Within DFT (r2SCAN), Fe1 Ge3 Zr3 in #12 is found to have a mean atomic volume of 18 Å^3/atom. Within DFT (r2SCAN), Au1 C1 Na5 O5 in #25 is found to have a mean atomic volume of 15 Å^3/atom. Within DFT (r2SCAN), Ca3Y2Si3O12 in Ia-3d is found to have a mean atomic volume of 12 Å^3/atom. Within DFT (r2SCAN), Bi2 Pd9 Sn1 in #123 is found to have a mean atomic volume of 17 Å^3/atom. Within DFT (r2SCAN), Ta6W5Al in Immm is found to have a mean atomic volume of 17 Å^3/atom. Within r2SCAN+rVV10, Hf2 Te3 in #11 is found to have a mean atomic volume of 28 Å^3/atom. Ce4ReBr5 in C2/m was studied in r2SCAN+U, where its mean atomic volume equals 35 Å^3/atom. F18 P2 Sr1 Xe3 in #12 was studied in r2SCAN+rVV10, where its mean atomic volume equals 16 Å^3/atom. Within DFT (r2SCAN), Ge1 La1 Ni2 in #51 is found to have a mean atomic volume of 18 Å^3/atom. Within DFT (r2SCAN), Bi1 Mn2 Y5 in #140 is found to have a mean atomic volume of 27 Å^3/atom. Within DFT (r2SCAN), Np1 O6 Pt1 Sr2 in #12 is found to have a mean atomic volume of 15 Å^3/atom. Cl6 Cs1 Hg1 Tl1 in #149 was studied in r2SCAN+rVV10, where its mean atomic volume equals 34 Å^3/atom. Within r2SCAN+rVV10, Br3 Ga1 Tl2 in #71 is found to have a mean atomic volume of 34 Å^3/atom. Ga2 La8 Ru1 in #12 was studied in DFT (r2SCAN), where its mean atomic volume equals 30 Å^3/atom. La1 P1 Pt2 Sn1 in #129 was studied in DFT (r2SCAN), where its mean atomic volume equals 20 Å^3/atom. Cs2V4O9 in P42/m was studied in r2SCAN+U, where its mean atomic volume equals 17 Å^3/atom. Within r2SCAN+rVV10, Bi1 Li1 S8 Y4 in #160 is found to have a mean atomic volume of 26 Å^3/atom. Ba1 Cu1 S3 Sc1 in #63 was studied in DFT (r2SCAN), where its mean atomic volume equals 21 Å^3/atom. Br6 Cs1 Li2 U1 in #15 was studied in r2SCAN+U, where its mean atomic volume equals 40 Å^3/atom. NaLa6OsI12 in R-3 was studied in r2SCAN+rVV10, where its mean atomic volume equals 41 Å^3/atom. In experiments on NaLa6OsI12 (R-3), the volume is 42.39 Å³/atom (diffraction). Within DFT (r2SCAN), Co1 Ga2 Hf3 Zr3 in #189 is found to have a mean atomic volume of 20 Å^3/atom. CaZn11Ge in C2/m was studied in DFT (r2SCAN), where its mean atomic volume equals 16 Å^3/atom. Fe1 Ta3 in #223 was studied in DFT (r2SCAN), where its mean atomic volume equals 16 Å^3/atom. Within r2SCAN+rVV10, C11H8F7N2O3PS in #7 is found to have a mean atomic volume of 10 Å^3/atom.